First-principles data

MgTiCuZn [F-43m], +2% biaxial strain in the (110) plane by DFT (LDA) => density of states within about 0.2 eV of the Fermi level 0.524 states/eV per atom, mean Fermi velocity 4.172 10⁵ m/s, energy relative to the unstrained cell 8.137 meV/atom, mean in-plane stress, positive in tension 4.217 GPa
AgSbS [C2/m], at 3 GPa by DFT-PBEsol (remark: without LO-TO splitting) => top optical phonon 263 cm⁻¹
Al3BN4 [P-43m], at 1.5 GPa by DFT-r2SCAN => lattice constant a 4.184 Å, density 3.351 g/cm³, mean distance to the nearest neighbour 1.735 Å, shortest distance from B to its first shell of neighbours 1.655 Å, longest distance from B to its first shell of neighbours 1.655 Å, change in volume -0.619 %
CuAlBr4 [I-4] by PBEsol0 => volume 28.8 Å³ per atom [measured: CuAlBr4 (P-42c): volume 29.04 Å³/atom (293 K, diffraction)]
Hf-Ta-Cu compound HfTaCu [I4mm] by DFT-HSE06 (remark: doubtful: it includes the strain energy of another functional's geometry) => energy of formation 0.06 eV per atom
PbRuTeO6 [P312], +1% biaxial strain in the (0001) plane by DFT-HSE06 => volume 14.4 Å³ per atom
Ta-Al compound Ta5Al [Cmmm] by HISS => calculated band gap 0.00 eV
indium tungsten oxide In6WO12 [R-3] by DFT-r2SCAN => lowest optical phonon at the zone centre (negative if imaginary) 92.99 cm⁻¹, mean electronic relative permittivity 4.821, long-wavelength refractive index (mean over directions) 2.196, birefringence (extraordinary less ordinary index) -0.063
SnB2TiS6 [R-3], biaxial ε_∥ = -0.5%, (0001) plane by DFT-r2SCAN => lowest optical phonon at the zone centre (negative if imaginary) 44.39 cm⁻¹
CsRbGeBr4 [I4mm] by DFT-HSE06 => lattice constant a 5.519 Å, lattice constant c 17.75 Å, density 3.750 g/cm³, mean distance to the nearest neighbour 2.995 Å, mean distance from Br to its nearest neighbour 2.794 Å
LiO [C2/m], at 1.5 GPa by DFT-PBEsol => lowest optical phonon at the zone centre (negative if imaginary) 204.0 cm⁻¹, mean lattice thermal conductivity at 300 K 12.94 W/(m K), mean lattice thermal conductivity at 300 K with a single isotope of each element 13.05 W/(m K)
lanthanum copper zinc germanide LaCuZnGe2 [I-4m2] by DFT-PBEsol => lowest optical phonon at the zone centre (negative if imaginary) -49.57 cm⁻¹
Be-Ir-In compound Be4IrIn [F-43m] by DFT-PBEsol => shear modulus (Hill average) 110.6 GPa, Young's modulus (Hill average) 274.3 GPa, elastic constant C11 329.0 GPa, elastic constant C12 99.67 GPa, elastic constant C44 107.9 GPa, Poisson's ratio (Hill average) 0.240
V8Se3S [I4mm] by vdW-DF3-opt1 => volume 15.2 Å³ per atom
PtNi5 [Cmmm] by HSEsol => density of states within about 0.2 eV of the Fermi level 0.346 states/eV per atom, spin polarisation near the Fermi level -43.28 %, largest spin moment on one atom 1.098 μB
CsSbO2 [C2/c] by SevenNet-l3i5+D3(BJ) (machine-learned potential) (remark: doubtful: it relaxed to a cell whose proportions differ from the given one's by over 8%) => volume 23.7 Å³ per atom